First-principles data

| crystal | symmetry | system | functional | remark | calculated band gap [eV] | observed |
|---|---|---|---|---|---|---|
| ordered Rb<sub>0.2</sub>Na<sub>0.8</sub>I | C2/m, no. 12 | (010) surface plane, 9.3-Å-thick slab | DFT-PBEsol | - | 3.30 | - |
| FeLaSi<sub>2</sub> | Cmcm, no. 63 | (001) surface plane, 8.0-Å-thick slab | HSE12s | - | 0.00 | - |
| Ag<sub>2</sub>Au<sub>5</sub> | C2/c, no. 15 | (001) surface plane, 3.7-Å-thick slab | DFT-PBEsol | - | 0.00 | - |
| AgMg<sub>4</sub>PdPt<sub>2</sub> | R-3m, no. 166 | (11-20) surface plane, 4.5-Å-thick slab | DFT-HSE06 | - | 0.00 | - |
| AuBaGa | P2<sub>1</sub>3, no. 198 | (001) surface plane, 6.9-Å-thick slab | DFT-HSE06 | doubtful: the gap is so narrow that the bands may be crossed or inverted | 0.10 | - |
| CSi7 | C2/m | (100) surface, 3.7 Å film | DFT-HSE06 | - | 0.00 | - |
| IrPS<sub>3</sub>Se | C2/m, no. 12 | free-standing 2D crystal, thickness of 2 layers | r²SCAN+D3(BJ) | - | 1.65 | - |
| Co12NiPd3 | P-6m2 | - | DFT-HSE06 | - | 0.00 | - |
| Ir<sub>2</sub>Ta | Cmmm, no. 65 | (010) surface plane, 12.0-Å-thick slab | SCAN+rVV10 | - | 0.00 | - |
| Al<sub>5</sub>Cu<sub>2</sub>Ni<sub>2</sub>Ru | - | slab model of the (110) surface, around 8 Å in thickness, indices relative to the ordered structure's axes, outermost Al exchanged for In | DFT-HSE06 | - | 0.00 | - |
| BaAg2Sn2 | I4/mmm | (100) surface, 4.8 Å film | DFT-HSE06 | - | 0.00 | - |
| CsKNaP | P-3m1, no. 164 | (10-10) surface plane, 13.5-Å-thick slab | PBEsol+D3(BJ) | - | 0.00 | - |
| epsilon-InSe | - | free-standing 2D crystal, thickness of 2 layers | PBEsol+D3(BJ) | - | 1.01 | InSe (P-6m2): optical gap 2.84 eV (film, 1 layer, 300 K, photoluminescence) |
| Br<sub>5</sub>HfITi | Cm, no. 8 | - | HSE12s | - | 1.32 | - |
| Mo<sub>5</sub>Nb<sub>6</sub>Ru | Immm, no. 71 | (001) surface plane, 13.5-Å-thick slab | HISS | - | 0.00 | - |
| ordered ZnS<sub>0.5</sub>Te<sub>0.5</sub> | R3m, no. 160 | (11-20) surface plane, 8.1-Å-thick slab | HSE06@PBE | - | 2.70 | bulk ZnS0.5Te0.5 (alloy): band gap 2.36 eV |